Computed values

Crystal	Space group	System	measured	Method	Remark	Result
PtCu3Al6	Pm	-	-	r²SCAN	-	average DOS within approximately ±0.2 eV of the Fermi level 0.246 states/eV per atom
Cs2TlInF6	Fm-3m	with the lattice vectors of Cs2TlFeF6	-	LDA	-	theoretical band gap Eg 3.54 eV
Mn2PtNi	P4/mmm	-	-	r²SCAN	not the ground state	average DOS within approximately ±0.2 eV of the Fermi level 0.315 states/eV per atom; Fermi velocity averaged over the Fermi surface 7.654 10⁵ m/s; spin polarization near the Fermi level -3.24 %; largest on-site spin moment 3.934 Bohr magnetons
defect pyrochlore CsW2O6	-	-	-	PW91	-	average DOS within approximately ±0.4 eV of the Fermi level 0.506 states/eV per atom
Mo3NbN4	Pm-3m	-	-	PBE	-	frequency of the lowest Γ-point optical mode (negative values denote imaginary frequencies) -335.1 cm-1
Cu2MnSnTe4	I-42m	-	-	PBEsol	-	average DOS within approximately ±0.2 eV of the Fermi level 0.282 states/eV per atom; spin polarization near the Fermi level -0.49 %; largest on-site spin moment 3.913 Bohr magnetons
h-BN	P63/mmc	-	BN (hexagonal (layered), P63/mmc): smallest direct gap = 6.42 eV (film, 300 K, photocurrent excitation spectroscopy)	PBE0@PBE	-	theoretical lowest direct band-gap energy E_dir 5.589 eV
sodium hydride	Fm-3m	(001) plane strained biaxially by +2%, remaining dimensions unchanged	-	PBE+D3(BJ)	-	theoretical lowest direct band-gap energy E_dir 4.744 eV
Hf3TiAl2C2	P3m1	-	-	LAK	doubtful: it includes the strain energy of another functional's geometry	ΔHf -0.74 eV/atom
MgIn2SiO6	P-6m2	-	-	PBE	-	lattice constant a 3.413 Å; length of lattice vector c 11.71 Å; mass per unit volume 5.315 g/cc; average nearest-neighbor distance 1.925 Å
SnAl2HfO6	P4/mmm	-	-	HSE06@PBE	-	theoretical band gap Eg 2.80 eV
Li2SrGeS4	I-42m	-	band gap = 3.75 eV (tetragonal)	LDA	-	theoretical band gap Eg 1.88 eV
ordered CdS0.5Se0.5	R3m	+1% isotropic strain within the (0001) plane	-	HSE06@PBE	-	theoretical lowest direct band-gap energy E_dir 1.546 eV
Co2OF2	C2/m	-	-	rev-vdW-DF2	-	largest on-site spin moment 2.591 Bohr magnetons
yttrium orthotantalate	P-4m2	9 GPa	YTaO4 (phase not stated) at ambient pressure: optical gap = 5.0 eV (luminescence excitation spectrum)	HSE06@PBE	-	theoretical band gap Eg 4.35 eV
RuNi	P4/mmm	+4.5% shear, axes [001] and [100]	-	r²SCAN	-	average DOS within approximately ±0.2 eV of the Fermi level 1.223 states/eV per atom; Fermi velocity averaged over the Fermi surface 4.070 10⁵ m/s; total energy per atom referenced to zero strain 14.45 meV atom⁻¹; stress in shear 8.549 GPa